Relaxed structures from a DFT study of Ru on Si's site in HfSiO4 (I41/amd)

They can include metastable forms and reference structures, such as a clean host or a free molecule. Learned potentials proposed many of the starting structures, and made any amorphous part.

A periodic cell (Hf16O64RuSi15), relaxed in DD-RSH-CAM with forces of up to 0.26 eV/Å left:
96
Lattice="6.5812 -6.5812 5.9708 6.5812 6.5812 5.9708 -6.5812 -6.5812 5.9708" pbc="T T T"
O -1.197 -1.611 2.648
O 1.202 -1.612 2.654
Si 0 -1.634 3.731
Hf 3.324 1.645 3.778
O 3.29 -2.847 4.151
O 3.307 -0.438 4.155
O -0.001 -2.853 4.792
O -0.007 -0.45 4.832
Hf 0.001 -4.937 5.226
Si 3.293 -1.644 5.224
O -4.487 -4.931 5.618
O 4.488 -4.943 5.618
O -2.083 -4.936 5.658
O 2.083 -4.938 5.659
O 2.106 1.645 5.724
O 4.516 1.643 5.662
O 2.09 -1.646 6.298
O 4.498 -1.629 6.294
Si -3.303 -4.937 6.719
Si 3.303 -4.937 6.719
Hf 0 -1.66 6.703
Hf 6.581 -1.613 6.673
Hf 6.581 4.902 6.672
Si 3.323 1.645 6.757
O 6.59 -6.203 6.901
O 6.573 -3.67 6.901
O 0 -6.138 7.124
O 0 -3.736 7.123
O 6.581 0.444 7.144
O 6.582 2.845 7.144
O -3.324 -6.139 7.795
O 3.326 -6.134 7.802
O -3.326 -3.74 7.802
O 3.325 -3.734 7.795
O 3.327 0.435 7.821
O 3.329 2.855 7.82
Hf -3.299 -8.219 8.211
Hf 3.3 -8.217 8.208
Si 0 -4.937 8.2
Ru 6.581 -4.936 8.21
Hf 3.299 -1.655 8.21
Si 6.581 1.645 8.221
O -1.208 -8.191 8.599
O 1.21 -8.189 8.601
O -1.21 -1.685 8.6
O 1.209 -1.682 8.6
O 5.379 -1.68 8.626
O 7.778 -1.681 8.618
O -1.2 -4.937 9.276
O 1.201 -4.936 9.277
O 5.381 1.645 9.298
O 7.782 1.645 9.297
O 5.315 -4.929 9.52
O 7.848 -4.946 9.519
Si 0 -8.196 9.664
Hf 3.257 -4.937 9.746
Si 0 -1.678 9.664
Si 6.581 -1.659 9.701
Hf 3.304 1.645 9.717
Hf 9.858 1.643 9.72
O 3.296 -9.425 10.118
O 3.278 -7.019 10.128
O 3.274 -2.853 10.126
O 9.885 -2.856 10.129
O 3.291 -0.445 10.123
O 9.867 -0.448 10.118
O 0.001 -9.413 10.697
O 0 -0.461 10.697
O -0.001 -7.002 10.759
O 0.002 -2.872 10.759
O 6.587 -2.843 10.802
O 6.582 -0.439 10.762
Hf -0.001 -11.518 11.104
Si 3.289 -8.225 11.196
Hf -0.001 -4.936 11.195
Si 3.288 -1.649 11.196
Si 9.874 -1.648 11.195
Hf 6.582 -4.937 11.288
O 2.065 -4.936 11.632
O 4.476 -4.938 11.694
O 2.082 -8.214 12.263
O 4.488 -8.233 12.274
O 2.083 -1.663 12.266
O 11.081 -1.659 12.263
O 4.492 -1.646 12.269
O 8.674 -1.641 12.272
Si 3.259 -4.937 12.727
Hf 6.583 -1.632 12.673
O 6.581 -6.153 13.127
O 6.581 -3.721 13.127
O 3.252 -6.147 13.791
O 3.254 -3.728 13.792
Hf 3.281 -8.238 14.183
Si 6.582 -4.937 14.181
O 5.365 -4.936 15.235
O 7.797 -4.937 15.235

A periodic cell (Hf16O64RuSi15, charge -1, net moment 3 μB), relaxed in DD-RSH-CAM with forces of up to 0.11 eV/Å left:
96
Lattice="6.5812 -6.5812 5.9708 6.5812 6.5812 5.9708 -6.5812 -6.5812 5.9708" pbc="T T T"
O -1.177 -1.581 2.621
O 1.225 -1.628 2.684
Si -0.001 -1.63 3.73
Hf 3.273 1.618 3.793
O 3.343 -0.461 4.142
O 3.307 -2.869 4.173
O -0.009 -2.86 4.785
O -0.102 -0.475 4.855
Hf 0.001 -4.937 5.226
Si 3.288 -1.649 5.224
O 4.463 -5.039 5.595
O -4.462 -4.835 5.595
O -2.077 -4.928 5.665
O 2.077 -4.946 5.665
O 4.515 1.637 5.664
O 2.109 1.679 5.755
O 2.068 -1.63 6.276
O 4.476 -1.594 6.307
Si -3.307 -4.936 6.72
Si 3.307 -4.938 6.72
Hf -0.02 -1.66 6.702
Hf 6.553 -1.665 6.657
Hf 6.607 4.954 6.657
O 6.9 -6.202 6.837
O 6.263 -3.671 6.837
Si 3.334 1.658 6.768
O 0.004 -6.137 7.123
O -0.004 -3.737 7.123
O 6.574 0.438 7.143
O 6.59 2.851 7.143
O -3.309 -6.162 7.766
O 3.357 -6.114 7.829
O -3.356 -3.759 7.829
O 3.309 -3.711 7.766
O 3.326 0.448 7.833
O 3.358 2.873 7.825
Hf -3.287 -8.23 8.211
Hf 3.318 -8.2 8.209
Si 0 -4.937 8.207
Ru 6.583 -4.935 8.21
Hf 3.288 -1.644 8.21
Si 6.581 1.645 8.213
O -1.196 -8.193 8.587
O 1.229 -8.16 8.596
O -1.228 -1.713 8.595
O 1.197 -1.681 8.588
O 7.759 -1.712 8.592
O 5.356 -1.665 8.655
O -1.207 -4.945 9.278
O 1.207 -4.929 9.278
O 5.382 1.649 9.298
O 7.781 1.641 9.297
O 7.847 -5.256 9.583
O 5.316 -4.619 9.583
Si 0.014 -8.185 9.653
Si -0.013 -1.689 9.653
Si 6.583 -1.662 9.7
Hf 9.859 1.623 9.721
Hf 3.304 1.665 9.719
Hf 3.31 -4.909 9.762
O 3.319 -9.401 10.1
O 3.302 -7.002 10.14
O 9.861 -2.872 10.14
O 3.239 -2.831 10.113
O 9.844 -0.472 10.1
O 3.275 -0.424 10.144
O 0.035 -9.409 10.666
O -0.034 -0.465 10.665
O -0.007 -7.003 10.758
O 0.008 -2.87 10.757
O 6.683 -2.818 10.825
O 6.59 -0.433 10.755
Hf -0.001 -11.519 11.126
Si 3.283 -8.219 11.196
Hf -0.001 -4.936 11.195
Si 9.88 -1.654 11.195
Si 3.293 -1.644 11.196
Hf 6.582 -4.937 11.265
O 2.067 -4.93 11.633
O 4.472 -4.972 11.726
O 4.513 -1.662 12.248
O 4.464 -8.255 12.291
O 2.065 -8.238 12.252
O 2.106 -1.698 12.279
O 8.698 -1.618 12.29
O 11.098 -1.635 12.251
Si 3.248 -4.95 12.738
Hf 6.603 -1.633 12.671
O 6.578 -6.158 13.131
O 6.584 -3.716 13.131
O 3.223 -6.165 13.796
O 3.256 -3.741 13.804
Hf 3.264 -8.255 14.183
Si 6.582 -4.937 14.181
O 5.361 -4.94 15.23
O 7.802 -4.934 15.231

A periodic cell (Hf16O64RuSi15, charge +1, net moment 3 μB), relaxed in DD-RSH-CAM with forces of up to 0.17 eV/Å left:
96
Lattice="6.5812 -6.5812 5.9708 6.5812 6.5812 5.9708 -6.5812 -6.5812 5.9708" pbc="T T T"
O -1.195 -1.6 2.644
O 1.196 -1.6 2.645
Si 0 -1.63 3.733
Hf 3.365 1.644 3.769
O 3.289 -2.843 4.147
O 3.301 -0.432 4.157
O 0.001 -2.847 4.795
O 0 -0.436 4.825
Hf -0.001 -4.936 5.224
Si 3.295 -1.642 5.225
O -4.502 -4.937 5.626
O 4.501 -4.937 5.624
O -2.09 -4.937 5.656
O 2.09 -4.937 5.654
O 2.106 1.645 5.703
O 4.517 1.645 5.655
O 2.094 -1.648 6.303
O 4.506 -1.637 6.293
Si -3.307 -4.937 6.717
Si 3.307 -4.937 6.716
Hf -0.001 -1.664 6.707
Hf 6.583 -1.571 6.679
Si 3.318 1.644 6.748
Hf 6.583 4.861 6.681
O 6.58 -6.165 6.928
O 6.581 -3.707 6.927
O 0.001 -6.138 7.12
O 0.001 -3.736 7.12
O 6.581 0.449 7.145
O 6.581 2.84 7.144
O -3.336 -6.133 7.806
O 3.336 -6.132 7.805
O -3.337 -3.741 7.806
O 3.337 -3.742 7.806
O 3.329 0.436 7.814
O 3.328 2.853 7.814
Hf -3.293 -8.225 8.209
Hf 3.293 -8.225 8.213
Si 0 -4.937 8.191
Ru 6.582 -4.936 8.21
Hf 3.293 -1.648 8.211
Si 6.582 1.645 8.229
O -1.209 -8.189 8.607
O 1.209 -8.189 8.606
O -1.209 -1.684 8.607
O 1.209 -1.684 8.607
O 5.386 -1.692 8.615
O 7.777 -1.692 8.616
O -1.195 -4.937 9.277
O 1.196 -4.936 9.276
O 5.38 1.644 9.3
O 7.782 1.644 9.3
O 5.353 -4.938 9.492
O 7.81 -4.938 9.493
Si 0 -8.2 9.671
Hf 3.217 -4.937 9.743
Si 0 -1.674 9.672
Si 6.581 -1.662 9.704
Hf 3.309 1.645 9.714
Hf 9.854 1.645 9.71
O 3.293 -9.425 10.118
O 3.281 -7.012 10.128
O 3.282 -2.861 10.127
O 9.882 -2.86 10.127
O 3.293 -0.448 10.118
O 9.87 -0.449 10.118
O 0 -9.412 10.717
O 0 -0.461 10.718
O 0 -7.001 10.765
O 0 -2.872 10.766
O 6.582 -2.857 10.795
O 6.582 -0.446 10.766
Hf 0.001 -11.518 11.063
Si 3.287 -8.224 11.195
Hf 0.002 -4.937 11.197
Si 3.287 -1.65 11.195
Si 9.876 -1.65 11.196
Hf 6.581 -4.938 11.329
O 2.065 -4.937 11.627
O 4.476 -4.937 11.674
O 2.075 -8.218 12.263
O 4.489 -8.23 12.273
O 2.076 -1.655 12.263
O 11.087 -1.656 12.264
O 4.488 -1.644 12.273
O 8.675 -1.644 12.274
Si 3.263 -4.937 12.719
Hf 6.58 -1.629 12.679
O 6.582 -6.151 13.129
O 6.582 -3.723 13.128
O 3.253 -6.146 13.784
O 3.253 -3.728 13.784
Hf 3.288 -8.23 14.178
Si 6.581 -4.937 14.181
O 5.367 -4.937 15.234
O 7.796 -4.937 15.234

A periodic cell (Hf16O64RuSi15, charge +4), relaxed in HSE06 with forces of up to 0.38 eV/Å left:
96
Lattice="6.5812 -6.5812 5.9708 6.5812 6.5812 5.9708 -6.5812 -6.5812 5.9708" pbc="T T T"
O 0.451 0.305 1.213
O 1.194 -1.664 2.649
O -1.208 -1.566 2.616
Si -0.023 -1.625 3.73
Hf 3.357 1.647 3.741
O 3.321 -2.875 4.116
O 3.26 -0.434 4.137
O -0.015 -2.838 4.803
O -0.032 -0.358 4.757
Hf 0.006 -4.936 5.233
Si 3.272 -1.662 5.207
O -4.491 -4.933 5.589
O 2.412 -4.934 5.566
O 2.047 1.646 5.635
O 4.476 1.646 5.614
O -2.052 -4.936 5.66
O 4.488 -1.681 6.291
O 2.054 -1.642 6.284
O 5.041 -4.938 6.407
Si -3.286 -4.934 6.697
Hf -0.016 -1.67 6.72
Hf 6.55 -1.484 6.689
Si 3.269 1.646 6.707
Hf 6.55 4.774 6.69
Si 3.423 -4.935 6.817
O 0.041 -6.136 7.096
O 0.04 -3.736 7.096
O 6.533 0.465 7.132
O 6.533 2.826 7.133
O 7.023 -3.595 7.187
O -3.386 -6.13 7.796
O -3.382 -3.738 7.795
O 3.299 0.437 7.781
O 3.299 2.855 7.781
O 3.201 -6.151 7.856
O 3.208 -3.721 7.859
Ru 6.515 -4.939 8.059
Hf -3.291 -8.231 8.197
Hf 3.259 -8.235 8.211
Si -0.032 -4.936 8.171
Hf 3.259 -1.636 8.211
Si 6.54 1.645 8.232
O -1.226 -8.198 8.616
O 1.185 -8.25 8.626
O -1.226 -1.672 8.616
O 5.373 -1.725 8.586
O 1.186 -1.623 8.626
O 7.775 -1.626 8.619
O 5.194 -4.97 9.095
O -1.257 -4.936 9.231
O 1.109 -4.935 9.313
O 7.701 -4.935 9.305
O 5.363 1.645 9.321
O 7.756 1.645 9.294
Hf 9.781 1.646 9.564
Si -0.025 -8.228 9.7
Hf 3.067 -4.934 9.727
Si 6.558 -1.667 9.7
Si -0.024 -1.642 9.7
Hf 3.323 1.646 9.664
O 3.287 -9.443 10.105
O 3.26 -7.008 10.128
O 3.261 -2.862 10.129
O 9.842 -2.855 10.108
O 3.286 -0.427 10.105
O 9.902 -0.413 10.087
O 6.546 -2.937 10.723
O -0.028 -9.445 10.797
O -0.036 -7.001 10.768
O -0.037 -2.87 10.769
O 6.566 -0.455 10.774
O -0.028 -0.425 10.797
Hf 0.115 -11.516 10.995
Si 3.272 -8.232 11.19
Hf -0.062 -4.936 11.175
Si 3.272 -1.637 11.19
Si 9.853 -1.626 11.178
Hf 6.559 -4.937 11.372
O 4.459 -4.935 11.53
O 2.005 -4.935 11.613
O 2.046 -8.221 12.26
O 4.486 -8.246 12.271
O 2.046 -1.65 12.26
O 4.485 -1.622 12.271
O 8.635 -1.649 12.255
O 11.069 -1.607 12.262
Si 3.263 -4.935 12.632
Hf 6.565 -1.62 12.69
O 6.495 -6.147 13.125
O 6.495 -3.724 13.124
O 3.267 -6.143 13.712
O 3.267 -3.727 13.712
Hf 3.291 -8.22 14.167
Si 6.507 -4.935 14.187
O 7.778 -4.934 15.184
O 5.338 -4.934 15.327

A periodic cell (Hf16O64RuSi15, charge +3, net moment 1 μB), relaxed in HSE06 with forces of up to 0.21 eV/Å left:
96
Lattice="6.5812 -6.5812 5.9708 6.5812 6.5812 5.9708 -6.5812 -6.5812 5.9708" pbc="T T T"
O 0.396 0.287 1.198
O -1.203 -1.582 2.623
O 1.206 -1.715 2.651
Si -0.007 -1.644 3.726
Hf 3.329 1.646 3.729
O 3.344 -2.885 4.132
O 3.26 -0.44 4.134
O -0.018 -2.854 4.805
O -0.006 -0.398 4.774
Hf 0.006 -4.936 5.243
Si 3.283 -1.665 5.21
O -4.487 -4.933 5.582
O 2.378 -4.936 5.574
O 2.038 1.646 5.62
O 4.466 1.645 5.609
O -2.058 -4.936 5.658
O 2.067 -1.653 6.286
O 4.498 -1.671 6.294
O 5.01 -4.937 6.377
Si -3.291 -4.935 6.7
Hf -0.008 -1.658 6.711
Hf 6.564 -1.488 6.692
Si 3.255 1.646 6.698
Hf 6.564 4.78 6.693
Si 3.404 -4.936 6.817
O 0.034 -6.139 7.106
O 0.035 -3.734 7.104
O 6.53 0.469 7.125
O 6.527 2.824 7.127
O 6.973 -3.572 7.182
O -3.373 -6.134 7.793
O -3.374 -3.737 7.794
O 3.291 0.436 7.774
O 3.292 2.855 7.774
O 3.203 -6.151 7.857
O 3.207 -3.721 7.858
Ru 6.449 -4.937 8.023
Hf -3.296 -8.226 8.197
Hf 3.264 -8.232 8.211
Si -0.031 -4.936 8.179
Hf 3.264 -1.639 8.211
Si 6.539 1.646 8.228
O 1.19 -8.251 8.622
O -1.226 -8.206 8.614
O -1.226 -1.669 8.613
O 5.377 -1.702 8.594
O 1.19 -1.624 8.621
O 7.788 -1.572 8.622
O -1.257 -4.935 9.238
O 1.121 -4.935 9.311
O 5.25 -4.944 9.269
O 7.676 -4.939 9.313
O 5.359 1.644 9.314
O 7.757 1.645 9.291
Hf 9.788 1.646 9.575
Si -0.022 -8.232 9.693
Hf 3.104 -4.935 9.731
Si -0.022 -1.641 9.692
Si 6.574 -1.646 9.696
Hf 3.316 1.646 9.662
O 3.291 -9.443 10.103
O 3.264 -7.011 10.127
O 3.267 -2.859 10.127
O 9.84 -2.85 10.106
O 3.288 -0.427 10.104
O 9.926 -0.405 10.103
O 6.574 -2.895 10.74
O -0.024 -9.445 10.788
O -0.032 -7.005 10.763
O -0.032 -2.867 10.764
O -0.025 -0.427 10.785
O 6.565 -0.438 10.778
Hf 0.116 -11.518 11
Si 3.277 -8.233 11.188
Hf -0.062 -4.936 11.167
Si 3.277 -1.638 11.188
Si 9.864 -1.625 11.181
Hf 6.53 -4.937 11.298
O 2.001 -4.935 11.612
O 4.444 -4.936 11.568
O 2.053 -8.218 12.257
O 4.487 -8.245 12.27
O 2.054 -1.654 12.257
O 4.487 -1.627 12.27
O 8.648 -1.637 12.257
O 11.079 -1.618 12.265
Si 3.243 -4.936 12.648
Hf 6.573 -1.633 12.682
O 6.495 -6.147 13.105
O 6.495 -3.726 13.104
O 3.252 -6.144 13.727
O 3.252 -3.728 13.727
Hf 3.286 -8.227 14.168
Si 6.511 -4.936 14.167
O 7.775 -4.935 15.182
O 5.34 -4.935 15.313

A periodic cell (Hf16O64RuSi15, charge +1, net moment 3 μB), relaxed in HSE06:
96
Lattice="6.5812 -6.5812 5.9708 6.5812 6.5812 5.9708 -6.5812 -6.5812 5.9708" pbc="T T T"
O -1.203 -1.598 2.642
O 1.203 -1.598 2.642
Si 0 -1.628 3.733
Hf 3.362 1.644 3.768
O 3.288 -2.851 4.146
O 3.299 -0.425 4.156
O 0 -2.854 4.795
O 0 -0.426 4.828
Hf 0 -4.937 5.225
Si 3.293 -1.644 5.225
O -4.511 -4.937 5.623
O 4.51 -4.937 5.622
O -2.083 -4.937 5.655
O 2.083 -4.937 5.655
O 2.098 1.644 5.702
O 4.524 1.644 5.653
O 2.086 -1.649 6.305
O 4.512 -1.638 6.294
Si -3.309 -4.937 6.717
Si 3.309 -4.937 6.717
Hf 0 -1.663 6.706
Hf 6.582 -1.574 6.681
Si 3.32 1.644 6.748
Hf 6.582 4.864 6.682
O 6.581 -6.173 6.92
O 6.581 -3.7 6.92
O 0 -6.145 7.118
O 0 -3.729 7.118
O 6.581 0.442 7.144
O 6.581 2.847 7.144
O -3.339 -6.14 7.808
O 3.339 -6.139 7.807
O -3.339 -3.734 7.808
O 3.339 -3.734 7.808
O 3.33 0.429 7.815
O 3.33 2.86 7.815
Hf -3.293 -8.225 8.21
Hf 3.293 -8.225 8.211
Si 0 -4.937 8.19
Ru 6.582 -4.935 8.21
Hf 3.293 -1.649 8.211
Si 6.582 1.645 8.23
O -1.216 -8.188 8.606
O 1.216 -8.188 8.606
O -1.215 -1.686 8.606
O 1.216 -1.686 8.606
O 5.379 -1.695 8.613
O 7.784 -1.695 8.613
O -1.202 -4.937 9.277
O 1.203 -4.937 9.277
O 5.373 1.645 9.302
O 7.79 1.645 9.303
O 5.345 -4.938 9.5
O 7.818 -4.938 9.501
Si 0 -8.199 9.672
Hf 3.22 -4.937 9.74
Si 0 -1.675 9.673
Si 6.581 -1.665 9.703
Hf 3.308 1.645 9.714
Hf 9.855 1.645 9.713
O 3.293 -9.433 10.116
O 3.283 -7.006 10.126
O 3.283 -2.867 10.126
O 9.88 -2.867 10.126
O 3.293 -0.441 10.116
O 9.87 -0.441 10.116
O 0 -9.42 10.718
O 0 -0.453 10.719
O 0 -6.994 10.767
O 0 -2.88 10.768
O 6.581 -2.867 10.798
O 6.581 -0.439 10.765
Hf 0 -11.518 11.065
Si 3.288 -8.225 11.196
Hf 0 -4.937 11.196
Si 3.288 -1.649 11.195
Si 9.875 -1.649 11.196
Hf 6.581 -4.937 11.327
O 2.057 -4.937 11.624
O 4.484 -4.937 11.673
O 2.069 -8.22 12.265
O 4.496 -8.23 12.275
O 2.07 -1.654 12.265
O 11.093 -1.654 12.265
O 4.496 -1.644 12.275
O 8.667 -1.644 12.275
Si 3.262 -4.937 12.719
Hf 6.581 -1.629 12.678
O 6.582 -6.16 13.129
O 6.582 -3.714 13.128
O 3.251 -6.153 13.785
O 3.251 -3.721 13.785
Hf 3.288 -8.23 14.18
Si 6.582 -4.937 14.181
O 5.358 -4.937 15.234
O 7.805 -4.937 15.234

A periodic cell (Hf16O64RuSi15, charge +3, net moment 1 μB), relaxed in DD-RSH-CAM with forces of up to 0.62 eV/Å left:
96
Lattice="6.5812 -6.5812 5.9708 6.5812 6.5812 5.9708 -6.5812 -6.5812 5.9708" pbc="T T T"
O 0.392 0.338 1.135
O 1.206 -1.694 2.645
O -1.19 -1.563 2.62
Si 0.002 -1.632 3.718
Hf 3.361 1.637 3.734
O 3.338 -2.876 4.134
O 3.27 -0.445 4.14
O -0.019 -2.833 4.799
O 0.019 -0.385 4.755
Hf -0.016 -4.933 5.233
Si 3.286 -1.665 5.212
O -4.475 -4.928 5.585
O 2.383 -4.937 5.576
O 2.05 1.65 5.627
O 4.466 1.642 5.616
O -2.067 -4.927 5.654
O 2.078 -1.654 6.285
O 4.496 -1.671 6.293
O 4.966 -4.94 6.365
Si -3.29 -4.939 6.706
Hf -0.006 -1.663 6.705
Hf 6.57 -1.471 6.691
Si 3.257 1.647 6.7
Hf 6.579 4.798 6.69
Si 3.373 -4.934 6.829
O 0.029 -6.131 7.105
O 0.033 -3.744 7.098
O 6.541 0.482 7.128
O 6.535 2.833 7.131
O 6.914 -3.585 7.197
O -3.329 -6.135 7.79
O -3.379 -3.75 7.8
O 3.289 0.446 7.776
O 3.295 2.849 7.776
O 3.208 -6.145 7.866
O 3.216 -3.722 7.864
Ru 6.286 -4.951 7.976
Hf -3.292 -8.225 8.196
Hf 3.27 -8.231 8.213
Si -0.024 -4.936 8.178
Hf 3.267 -1.635 8.215
Si 6.543 1.658 8.224
O -1.212 -8.217 8.618
O 1.188 -8.249 8.624
O -1.216 -1.679 8.609
O 5.383 -1.681 8.599
O 1.184 -1.637 8.613
O 7.779 -1.599 8.617
O -1.237 -4.93 9.244
O 5.234 -4.955 9.322
O 7.658 -4.994 9.316
O 1.123 -4.933 9.305
O 5.364 1.649 9.306
O 7.745 1.652 9.294
Hf 9.775 1.644 9.574
Si -0.016 -8.24 9.697
Hf 3.11 -4.933 9.747
Si -0.019 -1.652 9.683
Si 6.576 -1.646 9.696
Hf 3.322 1.648 9.664
O 3.293 -9.434 10.102
O 3.257 -7.019 10.135
O 9.845 -2.852 10.111
O 3.267 -2.848 10.131
O 3.289 -0.431 10.108
O 9.914 -0.421 10.099
O 6.587 -2.895 10.73
O -0.015 -9.447 10.789
O -0.028 -7.014 10.763
O -0.024 -2.862 10.764
O -0.016 -0.439 10.761
O 6.572 -0.445 10.776
Hf 0.133 -11.54 10.987
Si 3.278 -8.234 11.191
Hf -0.058 -4.933 11.169
Si 3.285 -1.635 11.19
Si 9.867 -1.63 11.182
Hf 6.521 -4.933 11.31
O 2.007 -4.933 11.616
O 4.437 -4.934 11.594
O 2.062 -8.226 12.259
O 4.483 -8.241 12.269
O 2.07 -1.652 12.256
O 4.491 -1.635 12.267
O 8.66 -1.639 12.26
O 11.079 -1.615 12.259
Si 3.237 -4.937 12.659
Hf 6.577 -1.628 12.683
O 6.5 -6.144 13.108
O 6.505 -3.731 13.11
O 3.238 -6.139 13.733
O 3.244 -3.737 13.735
Hf 3.288 -8.231 14.169
Si 6.51 -4.939 14.166
O 7.769 -4.939 15.179
O 5.345 -4.939 15.307

A periodic cell (Hf16O64RuSi15, charge +1, atomic moments summing to 0.9 μB), relaxed in r2SCAN with forces of up to 0.12 eV/Å left:
96
Lattice="6.5812 -6.5812 5.9708 6.5812 6.5812 5.9708 -6.5812 -6.5812 5.9708" pbc="T T T"
O -1.215 -1.623 2.649
O 1.205 -1.609 2.634
Si 0.001 -1.636 3.731
Hf 3.379 1.643 3.759
O 3.284 -2.857 4.138
O 3.297 -0.422 4.152
O 0.002 -2.861 4.8
O 0.027 -0.42 4.817
Hf 0 -4.94 5.22
Si 3.293 -1.646 5.223
O -4.515 -4.967 5.626
O -2.077 -4.943 5.643
O 2.076 -4.937 5.644
O 4.514 -4.913 5.627
O 4.526 1.642 5.649
O 2.087 1.639 5.681
O 2.082 -1.654 6.307
O 4.517 -1.645 6.294
Si -3.301 -4.942 6.714
Si 3.3 -4.939 6.714
Hf 0.005 -1.663 6.706
Hf 6.583 -1.57 6.687
Si 3.31 1.64 6.739
Hf 6.578 4.853 6.689
O 6.485 -6.211 6.955
O 6.679 -3.668 6.955
O -0.001 -6.154 7.114
O 0.001 -3.725 7.115
O 6.582 0.439 7.137
O 6.58 2.844 7.138
O 3.309 -6.155 7.795
O -3.326 -6.146 7.81
O -3.311 -3.727 7.796
O 3.325 -3.735 7.811
O 3.319 0.419 7.808
O 3.314 2.857 7.811
Hf -3.295 -8.227 8.21
Hf 3.289 -8.232 8.207
Si 0 -4.94 8.185
Ru 6.581 -4.939 8.22
Hf 3.294 -1.653 8.206
Si 6.581 1.641 8.229
O -1.221 -8.201 8.607
O 1.215 -8.206 8.605
O -1.216 -1.674 8.604
O 1.221 -1.678 8.608
O 5.375 -1.689 8.605
O 7.795 -1.675 8.62
O -1.2 -4.939 9.279
O 1.199 -4.94 9.279
O 5.367 1.639 9.301
O 7.795 1.641 9.3
O 5.293 -5.045 9.452
O 7.869 -4.841 9.453
Si -0.002 -8.21 9.678
Hf 3.202 -4.942 9.728
Si 0.001 -1.67 9.679
Si 6.579 -1.664 9.702
Hf 3.303 1.637 9.709
Hf 9.859 1.646 9.711
O 3.286 -9.447 10.118
O 3.271 -7.01 10.117
O 3.284 -2.876 10.122
O 9.891 -2.87 10.116
O 3.297 -0.443 10.109
O 9.877 -0.432 10.118
O -0.003 -9.433 10.736
O 0.002 -0.448 10.737
O 0 -6.995 10.768
O -0.001 -2.885 10.768
O 6.552 -2.881 10.786
O 6.578 -0.44 10.773
Hf -0.001 -11.521 11.088
Si 3.288 -8.229 11.194
Hf -0.001 -4.94 11.196
Si 3.287 -1.653 11.194
Si 9.874 -1.652 11.193
Hf 6.581 -4.941 11.307
O 2.055 -4.939 11.62
O 4.494 -4.937 11.65
O 2.071 -8.215 12.271
O 4.509 -8.224 12.268
O 2.064 -1.655 12.266
O 8.653 -1.657 12.267
O 11.091 -1.666 12.271
O 4.498 -1.645 12.278
Si 3.271 -4.939 12.709
Hf 6.578 -1.636 12.678
O 6.582 -6.161 13.116
O 6.58 -3.719 13.115
O 3.266 -6.156 13.781
O 3.262 -3.719 13.779
Hf 3.291 -8.23 14.18
Si 6.581 -4.94 14.181
O 5.359 -4.939 15.244
O 7.804 -4.941 15.244
